DFT results

| formula | symmetry | case | functional | result | measured |
|---|---|---|---|---|---|
| C2H4Sb4 | P21/c | -1% biaxial strain in the (010) plane | r2SCAN+D3(BJ) | lattice parameter a 3.585 Å; lattice parameter b 16.63 Å; lattice parameter c 12.21 Å; theoretical density 4.849 g cm⁻³; mean NN distance 1.908 Å; min. C–1NN distance 2.135 Å | - |
| Ta3Ge | I-4 | -1.5% biaxial strain in the (001) plane | r2SCAN | lattice parameter a 10.21 Å; lattice parameter c 5.231 Å; theoretical density 15.01 g cm⁻³; mean NN distance 2.602 Å; min. Ge–1NN distance 2.587 Å; longest Ge–X distance (X = first-shell neighbor) 2.903 Å | unstrained Ta3Ge (Fe3P type, I-4): density = 14.83 g/cm³ (X-ray density, X-ray powder diffraction); unstrained Ta3Ge (high-temperature, Fe3P type, I-4): a = 10.36, c = 5.16 Å |
| CuAl3W10Ti2 | Fmm2 | - | r2SCAN | lattice parameter a 9.977 Å; lattice parameter b 9.987 Å; lattice parameter c 9.816 Å; theoretical density 14.12 g cm⁻³; mean NN distance 2.545 Å; min. Cu–1NN distance 2.728 Å | - |
| phosphorus (P) | R-3m | +2.4% uniaxial strain along [0001] | HSE06+D3 | lattice parameter a 8.390 Å; lattice parameter c 11.44 Å; theoretical density 1.770 g cm⁻³; mean NN distance 2.177 Å; min. P–1NN distance 2.177 Å; longest P–X distance (X = first-shell neighbor) 2.178 Å | unstrained P (white, I-43m): density = 1.81 g/cm³ |
| AuNb2C | P63/mmc | +3% biaxial strain in the (11-20) plane | r2SCAN | lattice parameter a 3.214 Å; lattice parameter c 14.24 Å; theoretical density 10.60 g cm⁻³; mean NN distance 2.376 Å; min. Nb–1NN distance 2.175 Å; longest Nb–X distance (X = first-shell neighbor) 2.224 Å | unstrained AuNb2C (P63/mmc): a = 3.175, c = 14.062 Å (powder, X-ray diffraction) |
| In3Te4 | R-3m | -1.6% uniaxial strain along [1-100] | r2SCAN+D3(BJ) | lattice parameter a 4.225 Å; lattice parameter c 41.44 Å; theoretical density 6.578 g cm⁻³; mean NN distance 2.917 Å; min. Te–1NN distance 2.851 Å; longest Te–X distance (X = first-shell neighbor) 3.220 Å | unstrained In3Te4 (hR7, R-3m): a = 4.27, c = 40.9 Å |
| In2Co2Ir2FeMn | P-4m2 | P-4m2 order with 33% unlike pairs | r2SCAN | lattice parameter a 4.306 Å; lattice parameter c 6.291 Å; theoretical density 12.00 g cm⁻³; mean NN distance 2.618 Å | - |
| CrMnO3 | Pna21 | - | PBE+U | lattice parameter a 5.277 Å; lattice parameter b 5.240 Å; lattice parameter c 7.358 Å | - |
| PbCdS2 | P3m1 | at 2 GPa | r2SCAN | lattice parameter a 4.125 Å; lattice parameter c 7.781 Å; theoretical density 5.557 g cm⁻³; mean NN distance 2.584 Å | - |
| NbMoVS6 | Cm | - | rev-vdW-DF2 | lattice parameter a 16.70 Å; lattice parameter b 3.219 Å; lattice parameter c 6.246 Å; theoretical density 4.483 g cm⁻³; mean NN distance 2.381 Å; conventional-cell β 107.5 ° | - |
| MoCrO6 | P4/mmm | - | r2SCAN | lattice parameter a 3.715 Å; lattice parameter c 7.370 Å; theoretical density 3.981 g cm⁻³; mean NN distance 1.833 Å; min. Mo–1NN distance 1.858 Å; longest Mo–X distance (X = first-shell neighbor) 1.893 Å | - |
| Pd2Si5GeP4 | P1 | -3% uniaxial strain along [010] | HSE06 | lattice parameter a 4.902 Å; lattice parameter b 5.377 Å; lattice parameter c 8.154 Å; theoretical density 4.475 g cm⁻³; mean NN distance 2.280 Å; min. Si–1NN distance 2.220 Å | - |
| PtNiTe10 | C2/m | +1% biaxial strain in the (001) plane | r2SCAN | lattice parameter a 10.52 Å; lattice parameter b 8.222 Å; lattice parameter c 9.829 Å; theoretical density 7.079 g cm⁻³; mean NN distance 2.718 Å; min. Ni–1NN distance 2.595 Å | - |
| indium antimonide (InSb) | Cmcm | - | r2SCAN | lattice parameter a 6.079 Å; lattice parameter b 6.165 Å; lattice parameter c 18.41 Å; theoretical density 6.831 g cm⁻³; mean NN distance 2.968 Å; min. Sb–1NN distance 2.855 Å | InSb (F-43m): density = 5.76 g/cm³ (single crystal) |
| LaAuCu2 | Amm2 | - | r2SCAN | lattice parameter a 7.188 Å; lattice parameter b 4.251 Å; lattice parameter c 9.976 Å; theoretical density 10.09 g cm⁻³; mean NN distance 2.686 Å; min. NN distance for Au 2.689 Å | - |
| Ti7In | Cmmm | at 3 GPa | r2SCAN | lattice parameter a 6.045 Å; lattice parameter b 11.89 Å; lattice parameter c 3.851 Å; theoretical density 5.396 g cm⁻³; mean NN distance 2.811 Å; mean first-shell distance ⟨R⟩ for the Ti site 3.023 Å | - |
| C12H12Br2Cl2AuN2 | P-1 | +1.2% uniaxial strain along [100] | r2SCAN+D3(BJ) | lattice parameter a 6.383 Å; lattice parameter b 7.239 Å; lattice parameter c 9.579 Å; theoretical density 2.653 g cm⁻³; mean NN distance 1.312 Å; min. Cl–1NN distance 1.720 Å | - |
| C22H18N4O6S2 | P21/c | +1% uniaxial strain along [100] | HSE06+D3 | lattice parameter a 14.18 Å; lattice parameter b 5.127 Å; lattice parameter c 17.13 Å; theoretical density 1.598 g cm⁻³; mean NN distance 1.198 Å; min. O–1NN distance 1.221 Å | C22H18N4O6S2 (P21/c): a = 14.149 Å (single crystal, 123 K, single-crystal X-ray diffraction, on the paper's own axes) |
| GaAl5In2Te4S4 | Cm | +2.4% biaxial strain in the (100) plane | HSE06+D3 | lattice parameter a 33.81 Å; lattice parameter b 3.965 Å; lattice parameter c 6.865 Å; theoretical density 3.955 g cm⁻³; mean NN distance 2.534 Å; min. Ga–1NN distance 2.476 Å | - |
| InAg4Sc5 | P4/mmm | - | r2SCAN | lattice parameter a 3.434 Å; lattice parameter c 17.39 Å; theoretical density 6.246 g cm⁻³; mean NN distance 2.969 Å | - |
| In4B3P7 | Imm2 | at 6 GPa | r2SCAN | lattice parameter a 3.577 Å; lattice parameter b 25.21 Å; lattice parameter c 5.480 Å; theoretical density 4.761 g cm⁻³; mean NN distance 2.133 Å; min. P–1NN distance 1.959 Å | - |
| wurtzstannite copper cadmium germanium sulfide | - | -1.6% uniaxial strain along [001] | HSE06 | lattice parameter a 7.774 Å; lattice parameter b 6.612 Å; lattice parameter c 6.216 Å; theoretical density 4.577 g cm⁻³; mean NN distance 2.286 Å; min. S–1NN distance 2.226 Å | Cu2CdGeS4 (orthorhombic wurtzite-like, Pmn21): a = 7.702, b = 6.549, c = 6.293 Å (diffraction, on the paper's own axes); unstrained Cu2CdGeS4 (orthorhombic, Pmn21): density = 4.6 g/cm³ (from X-ray cell) |
| PdPt4MgSb | P4/mmm | +0.75% biaxial strain in the (001) plane | r2SCAN | lattice parameter a 3.993 Å; lattice parameter c 7.472 Å; theoretical density 14.40 g cm⁻³; mean NN distance 2.710 Å; min. Sb–1NN distance 2.677 Å; longest Sb–X distance (X = first-shell neighbor) 2.677 Å | - |
| In5NAs3Sb | R3m | - | PBEsol | lattice parameter a 4.198 Å; lattice parameter c 52.38 Å; theoretical density 5.824 g cm⁻³; mean NN distance 2.510 Å | - |